Simulation summary

## Ru<sub>9</sub>Pt in P-6m2, no. 187, -0.5% biaxial strain in the (10-10) plane
DFT-PBEsol results
mean atomic volume: 13 Å³ per atom

## Ge<sub>3</sub>SnO<sub>8</sub> in C2/m, no. 12
rigid-ion Morse (force field) results
mean atomic volume: 10 Å³ per atom

## NaCl-type TmSb
MACE-MPA-0 (machine-learned potential) results
mean atomic volume: 29 Å³ per atom
experimental value: volume = 29.65 Å³/atom (diffraction)

## Ti2CGe MAX phase in P63/mmc, -2.25% uniaxial strain along [0001]
DFT-PBEsol results
mean atomic volume: 13 Å³ per atom

## WSe<sub>3</sub> in P4/ncc, no. 130, -1% biaxial strain in the (001) plane
PBE+D3(BJ) results
mean atomic volume: 28 Å³ per atom

## 2H-GaAs
PW91 results
mean atomic volume: 24 Å³ per atom
experimental value: GaAs (F-43m): volume = 22.59 Å³/atom (diffraction)

## La<sub>2</sub>AlAs<sub>3</sub> in P-6m2, no. 187, at 1.5 GPa
DFT-PBE results
mean atomic volume: 26 Å³ per atom

## MnFeCoNi in Pmm2, no. 25
MEAM (force field) results
mean atomic volume: 11 Å³ per atom

## Cs<sub>2</sub>NaCoF<sub>6</sub> in R-3m, no. 166, +0.5% biaxial strain in the (0001) plane
SevenNet-l3i5 (machine-learned potential) results
mean atomic volume: 17 Å³ per atom

## LaPb<sub>2</sub>NbO<sub>6</sub> in Amm2, no. 38, -1.5% biaxial strain in the (001) plane
DFT-PBE results
mean atomic volume: 19 Å³ per atom

## NaAg<sub>2</sub> in Fd-3m, no. 227, at 2.5 GPa
optB88-vdW results
mean atomic volume: 20 Å³ per atom
experimental value: NaAg2 (Fd-3m) at ambient pressure: volume = 20.72 Å³/atom (diffraction)

## Ca<sub>6</sub>N<sub>2</sub>SbAs in Fm-3m, no. 225, +1.2% biaxial strain in the (110) plane
PET-OMat-S (machine-learned potential) results
mean atomic volume: 23 Å³ per atom

## Ag<sub>4</sub>MgGe in P-6m2, no. 187
DFT-PBE results
mean atomic volume: 18 Å³ per atom

## Cd<sub>3</sub>In in Immm, no. 71, +1.6% uniaxial strain along [100]
DFT-PBEsol results
mean atomic volume: 23 Å³ per atom

## Ta3Ni2Si in Fd-3m
DFT-PBEsol results
mean atomic volume: 14 Å³ per atom

## Sc<sub>4</sub>AlInN<sub>6</sub> in C2/m, no. 12
PET-MAD-S 1.6 (machine-learned potential) results
mean atomic volume: 11 Å³ per atom